Q: What does PBEsol give for CdHg$_{2}$Se$_{3}$ (space group P3m1)?
A: The volume is 29 Å³/atom.

Q: What does HSE06 give for Cs$_{3}$BrI$_{2}$ (space group P4/mmm) (biaxial ε$_{∥}$ = +1%, (001) plane)?
A: The calculated band gap is 5.0 eV.

Task: estimate the PBEsol result for In$_{2}$GaN$_{2}$As (space group Imm2).
Answer: lattice constant a 3.676 Å, lattice constant b 10.72 Å, lattice constant c 5.281 Å, density 6.423 g/cm³ and mean distance to the nearest neighbour 2.106 Å

Task: estimate the SevenNet-0 (machine-learned potential) result for CsFeS$_{2}$ (space group Immm) (biaxial ε$_{∥}$ = +3%, (001) plane).
Answer: volume 31 Å³/atom
In the lab, unstrained CsFeS2 (Immm) shows a volume of 28.79 Å³/atom (diffraction).

Q: What does LDA give for RhCu (space group Cmmm)?
A: The density of states within about 0.2 eV of the Fermi level is 1.200 states/eV per atom and the mean Fermi velocity is 3.631 10⁵ m/s.

Task: estimate the LDA result for TaN (tantalum nitride) (space group P6$_{3}$mc).
Answer: volume 13 Å³/atom
As measured, TaN (P6/mmm) has a volume of 11.31 Å³/atom (diffraction).

Q: What does PET-OMat-S (machine-learned potential) give for a 2D form of VS$_{2}$ (vanadium disulfide)?
A: The lowest optical phonon at the zone centre (negative if imaginary) is 198.1 cm⁻¹.

Task: estimate the PBE+D2 result for MnCoOS (space group Cm) (uniaxial [010] strain of +1%).
Answer: net moment 0.0 μB/atom

Q: What does r2SCAN give for InAg3O2 (space group Cmme) (at 8 GPa)?
A: The longest distance from Ag to its first shell of neighbours is 2.127 Å and the change in volume is -15.29 %.

Q: What does PBE+D3(BJ) give for SrPbSbI (space group Pmm2) (fixed SrPbAsI cell)?
A: The hole mass (harmonic mean over directions) is 0.658 m_e.

Q: What does PBE give for CsPbCl$_{2}$Br (space group P4/mmm) (remark: without LO-TO splitting)?
A: The top optical phonon is 100 cm-1.

Task: estimate the PBE result for Li$_{2}$ZrWO$_{6}$ (space group P4/m) (remark: doubtful: it includes the strain energy of another functional's geometry).
Answer: energy of formation -2.5 eV/atom

Q: What does rSCAN give for CoAuIn4 (space group R-3m)?
A: The density of states within about 0.2 eV of the Fermi level is 0.556 states/eV per atom.

Q: What does rigid-ion Morse (force field) give for MgFe$_{2}$O$_{4}$ (magnesium ferrite) (space group Cmcm)?
A: The volume is 9 Å³/atom.
In the lab, MgFe2O4 (P4122) shows a volume of 9.98 Å³/atom (diffraction).

Q: What does PBE give for Ga$_{7}$AlN$_{2}$As$_{6}$ (space group R3)?
A: The volume is 19 Å³/atom.

Q: What does r2SCAN give for GeSn$_{7}$ (space group P-43m) (uniaxial [110] strain of +0.8%)?
A: The volume is 34 Å³/atom.

Task: estimate the MACE-MPA-0 (machine-learned potential) result for Ba$_{3}$GeSe$_{4}$ (space group Pm-3m).
Answer: energy of formation -1.5 eV/atom

Q: What does LDA give for Y$_{2}$Au$_{2}$MgSn (space group P3m1)?
A: The volume is 22 Å³/atom.

Q: What does MACE-MPA-0 (machine-learned potential) give for cubic boron phosphide?
A: The volume is 12 Å³/atom.
In experiments on BP (F-43m), the volume is 11.77 Å³/atom (diffraction).

Task: estimate the MACE-MPA-0+D3(BJ) (machine-learned potential) result for YAlO$_{3}$ (yttrium orthoaluminate) (space group R32) (uniaxial [0001] strain of -2%).
Answer: volume 11 Å³/atom
In experiments on unstrained YAlO3 (P63/mmc), the volume is 12.34 Å³/atom (diffraction).

Q: What does PBEsol give for PbCaTi$_{2}$O$_{6}$ (space group P4/mmm) (remark: doubtful)?
A: The mean electron mass is 0.60 m_e.

Q: What does PBEsol give for Ni$_{6}$InAs (space group P4/mmm) (biaxial ε$_{∥}$ = +2.4%, (100) plane) (remark: doubtful)?
A: The density of states within about 0.2 eV of the Fermi level is 0.598 states/eV per atom.

Task: estimate the PET-OMat-S (machine-learned potential) result for a sheet of As2Sb2STe5.
Answer: energy of formation 0.0 eV/atom

Task: estimate the r2SCAN result for Fe$_{3}$GaB (space group Pm-3m) (fixed Fe$_{3}$GaN cell).
Answer: density of states within about 0.2 eV of the Fermi level 0.885 states/eV per atom, spin polarisation near the Fermi level -42.98 % and largest spin moment on one atom 2.009 μB